ScN (space group P63mc), on the lattice of GaN
functional: PBE0
computed band gap: 4.88 eV
observed: unstrained ScN (Fm-3m): band gap 0.9 eV

HfSSe (space group #12)
functional: GW (G0W0@PBE)
computed band gap: 1.29 eV

wurtzite silicon carbide, under biaxial strain of +3% in the (0001) plane
functional: GW (G0W0@PBE)
computed band gap: 3.19 eV
observed: unstrained SiC (2H, P63mc): band gap 3.2 eV

tin lead oxide (SnPb3O4) (space group #107), under biaxial strain of -1.2% in the (001) plane
functional: rev-vdW-DF2
computed band gap: 0.85 eV

GdYN2 (space group P4/mmm)
functional: LAK
remark: doubtful: so small a gap may close between the k-points
computed band gap: 0.02 eV

GaAlO3 (space group R3c)
functional: HSE06@PBE
computed band gap: 5.68 eV
observed: GaAlO3 (alloy, R-3c): band gap 6.45 eV (film, XPS energy-loss onset)

yttrium scandium indium nitride (YSc2In2N5) (space group #166)
functional: GGA-PBEsol
computed band gap: 1.28 eV

SnGe7Se8 (space group #8), +2% [100] uniaxial strain
functional: HSE06@PBE
computed band gap: 1.28 eV

Al3AsSb2 (space group P3m1), +4.5% shear strain between [0001] and [1-100]
functional: HSE06@PBE
computed band gap: 0.98 eV

cadmium lanthanum tantalum nitride (Cd2LaTaN4) (space group #119)
functional: TPSS
computed band gap: 0.00 eV

Au-Ag-Sn compound Au2AgSn2 (space group #156), constrained to the Pd2AgSn2 lattice
functional: GGA-PBE
computed band gap: 0.00 eV

BaSiO3 (barium metasilicate) (space group #38), under biaxial strain of +2% in the (001) plane
functional: GGA-PBE
computed band gap: 2.78 eV

GeSi5N8 (space group I-4)
functional: GFN1-xTB (tight binding)
computed band gap: 3.73 eV

InAlPAs (space group #156), +4.5% [11-20] uniaxial strain
functional: GW (G0W0@PBE)
computed band gap: 0.87 eV

titanium palladium silicide (TiPdSi2) (space group #26), under biaxial strain of +1% in the (100) plane
functional: GGA-PBEsol
computed band gap: 0.00 eV

TiMo2NiSi4 (space group Pm)
functional: LDA (VWN)
computed band gap: 0.00 eV